DFT results

[AMSET (on r2SCAN's bands)] rubidium tin oxide (Rb₂Sn₂O₃) (R3̄m), wavelength: 580, thickness: 600, diameter: 10, bias: 0.5, gap: G0W0, bands: semilocal: electron drift mobility in the photodiode = 54.7 cm2/V·s, μ_h (photodiode) = 101.7 cm2/V·s
[r2SCAN] copper silver zinc silicide (Cu₂Ag₆Zn₃Si₂) (Cmmm): total magnetic moment per atom = 0.00 Bohr magnetons per atom
[DD-r2SCANH] calcium titanium oxide (CaTiO₃) (R3c): theoretical band gap = 4.91 eV; vs lab value: CaTiO3 (Pnma): band gap = 3.2 eV (powder, 295 K, UV-vis absorption)
[r2SCAN] Zn₂SnSiN₄(213) (I4̄) (remark: may be polar): surface energy per unit area = 2.16 J m⁻²
[r2SCAN] ZnGa₂GeAs₄ (I4̄2m): E_f = -0.34 eV atom⁻¹
[r2SCAN+U with the gap of HSE06, with independent particles] bismuth copper oxide (BiCu₇O₁₂) (Im3̄): film k at 248 nm = 1.93, thin-film refractive index (n) at λ = 248 nm = 1.50
[r2SCAN+rVV10] yttrium indium telluride (Y₄InTe₃) (Cmmm): charge-current spin polarization P_j (majority spin positive) = 0.00 %, Fermi velocity (RMS average) = 5.97 10⁵ m/s, lowest Drude plasma frequency in any crystal direction = 3.28 eV, resistivity × mean free path (ρλ) = 26.5 10⁻¹⁶ Ω m², product of bulk resistivity and mean free path along the most favourable axis = 24.6 10⁻¹⁶ Ω m², product of bulk resistivity and mean free path along the least favourable axis = 27.9 10⁻¹⁶ Ω m²
[r2SCAN] ordered ZrAs₀.₅P₀.₅ (P6₃/mmc): total magnetic moment per atom = 0.00 Bohr magnetons per atom